Simulation summary

Within HSE06, K2Te3 (Pnma, no. 62) (biaxially strained by +2.25% in the (001) plane, cell otherwise fixed) (remark: doubtful: the k-points may have missed a band edge, or a crossing of bands) is found to have a calculated min. direct gap of 1.566 eV. Pb2SnTiO6 (P4mm, no. 99) was studied in HSEsol, where its calculated min. direct gap equals 3.436 eV. BaPbZr2O6 (Pmm2, no. 25) (uniaxial strain ε = +1.6% along [001]) was studied in PBE0@PBE, where its calculated min. direct gap equals 5.717 eV. In2AlBN4 (Cm, no. 8) was studied in AM05, where its calculated min. direct gap equals 0.769 eV. Within PBE, Mg2Zn5O7 (Cm, no. 8) (biaxially strained by +2.4% in the (001) plane) is found to have a calculated min. direct gap of 1.180 eV. Within HSE06@PBE, In2HfSiO7 (Cm) (on the lattice of In2GeSiO7) is found to have a calculated min. direct gap of 4.372 eV. Within SCAN, rhodochrosite (MnCO3) is found to have a calculated min. direct gap of 3.423 eV. Within HSE06@PBE, Sn2SiGeO8 (Pmmm, no. 47) (uniaxial strain ε = +1% along [100]) is found to have a calculated min. direct gap of 2.911 eV. In2GaAl4P7 (Imm2, no. 44) (biaxially strained by +1% in the (001) plane) was studied in PBE, where its calculated min. direct gap equals 1.383 eV. When ZnSe (F-43m) is measured, the band gap is 2.7 eV (bulk). Within AM05, 6H-ZnSe (initial space group P63mc) is found to have a calculated min. direct gap of 1.346 eV. CdSc2O4 (Fd-3m, no. 227) (keeping the CdIn2O4 lattice) was studied in PBE, where its calculated min. direct gap equals 2.383 eV. InGaAl2O6 (Cm) (-1% biaxial strain in the (001) plane) was studied in HSE06@PBE, where its calculated min. direct gap equals 4.563 eV. Experiment gives LaLuO3 (Pnma) an optical gap of 5.6 eV (at an unstated temperature, on a single crystal). perovskite LaLuO3 was studied in PBE0@PBE, where its calculated min. direct gap equals 8.277 eV. As measured, BP (F-43m) has a smallest direct gap of 4.25 eV (film, photo- and electroreflectance). Within PBEsol, wurtzite BP is found to have a calculated min. direct gap of 2.693 eV. LuGaO3 (P63/mmc, no. 194) (sheared by +1.5% between the [0001] and [11-20] axes) was studied in PBE, where its calculated min. direct gap equals 2.540 eV. A sheet of HfSnSeS3 (+0.8% uniaxial strain in its plane, at right angles to a shortest lattice vector) was studied in HSE06, where its calculated min. direct gap equals 1.012 eV. A free-standing 2D crystal of CdPb5O6 (+0.5% in-plane uniaxial strain perpendicular to the shortest lattice vector) was studied in PW91, where its calculated min. direct gap equals 2.306 eV. Zn2SiMoO7 (Cm, no. 8) (keeping the Cd2SiMoO7 lattice) was studied in HSE06, where its calculated min. direct gap equals 4.130 eV. Within PBE, In3GaS4 (I-42m, no. 121) is found to have a calculated min. direct gap of 0.241 eV. zinc-blende SiGe (F-43m, no. 216) was studied in GFN1-xTB (tight binding), where its calculated min. direct gap equals 1.856 eV. YScAlN3 (P3m1) was studied in r2SCANh, where its calculated min. direct gap equals 2.642 eV. Within HSE06@PBE, Rb3NbO8 (I-42m, no. 121) is found to have a calculated min. direct gap of 5.250 eV. A free-standing 2D crystal of GeS (keeping the GeSe lattice) was studied in LDA, where its calculated min. direct gap equals 1.513 eV. Within HSE06, a sheet of Sb2Te3 (remark: doubtful) is found to have a calculated min. direct gap of 1.287 eV. monoclinic K2SnCl6 (biaxially strained by +2.4% in the (010) plane) was studied in PBEsol, where its calculated min. direct gap equals 2.912 eV. Mg6N2PSb (P4/mmm) was studied in HSE06@PBE, where its calculated min. direct gap equals 2.001 eV. Within HSE06@PBE, InBN2 (R3m, no. 160) (at a pressure of 8 GPa) is found to have a calculated min. direct gap of 1.886 eV. ZrGeSi2O8 (P2/m, no. 10) (biaxially strained by -2% in the (100) plane) was studied in PBEsol, where its calculated min. direct gap equals 1.310 eV. In experiments on GaP (F-43m), the smallest direct gap is 2.9 eV (0 K). Within HSE06@PBE, GaP (Pa-3, no. 205) is found to have a calculated min. direct gap of 0.767 eV. Within mBJ, GeSnS2 (P4mm, no. 99) is found to have a calculated min. direct gap of 0.806 eV. Pb3Ge3WO12 (R3, no. 146) (biaxially strained by -1% in the (0001) plane) was studied in PBE0@PBE, where its calculated min. direct gap equals 5.692 eV. Ca2MgZn3O6 (R3, no. 146) (biaxially strained by -2% in the (0001) plane) was studied in HSE06@PBE, where its calculated min. direct gap equals 3.413 eV.